Simulation summary

Pb5CoGd (P4/mmm), +1% biaxial strain in the (001) plane by HSE06 hybrid DFT => calculated bandgap energy 0.0 eV
AlZnFe2 (I4/mmm), spins alternating (110) planes by HSE12 (remark: doubtful: it includes the strain energy of another functional's geometry) => energy difference E − E(FM start) 214.8 meV per Fe atom
Tl (Im-3m) by DFT-LDA => single-crystal elastic constant C44 13.47 GPa, Poisson's ratio from the Hill-averaged bulk and shear moduli 0.417; vs experiment: C44 12 GPa (at 523 K, by inelastic neutron scattering); Tl (hcp, P63/mmc): Poisson's ratio 0.454
In12NiCo (I4/mmm), +1.5% biaxial strain in the (110) plane by r2SCAN meta-GGA => a-axis lattice constant 6.341 Å, c lattice constant 16.38 Å, ρ_calc 7.545 g/cm³, ⟨d_NN⟩ 2.831 Å, minimum first-shell distance around In 2.679 Å, largest In–ligand distance in the first coordination shell 3.458 Å
6R-tantalum(IV) selenide by OFR2 => DOS near E_F (about ±0.2 eV) 0.632 states/eV per atom
CdH2F4 (Fddd) by HSE06 hybrid DFT => calculated lowest direct band-gap energy E_dir 7.041 eV, Hill-averaged shear modulus G_H 20.24 GPa, E_Hill 56.12 GPa, Poisson's ratio from the Hill-averaged bulk and shear moduli 0.386, longitudinal sound speed in the polycrystalline material 5.052 km s⁻¹, polycrystalline transverse sound velocity 2.174 km s⁻¹
Al2Rh4FeCd (P4/mmm) by DFT-LDA => DOS near E_F (about ±0.2 eV) 0.279 states/eV per atom, spin polarisation of the electronic states near the Fermi level -24.74 %, maximum local spin moment 3.111 μB
Zn3MgS2Te2 (R3m), on the lattice of CdZn3S2Te2 by r²SCANh => calculated bandgap energy 1.5 eV
BiSnNa (P6_3mc), on the lattice of NaSnSb by HSE06 hybrid DFT => DOS near E_F (about ±0.2 eV) 0.057 states/eV per atom
In2Co2Ir2ZrHf (P-4m2) by DFT-LDA => formation energy per atom -0.5 eV/atom
SnSi5 (P2/c) by OFR2 => CBM effective mass 0.28 m₀
TlAu6La2 (P-3m1), on the lattice of La2Au6Al by PET-MAD-S 1.6 (machine-learned potential) => single-crystal elastic constant C11 120.2 GPa, single-crystal elastic constant C12 105.7 GPa, single-crystal elastic constant C13 112.5 GPa, single-crystal elastic constant C33 147.8 GPa, single-crystal elastic constant C44 26.77 GPa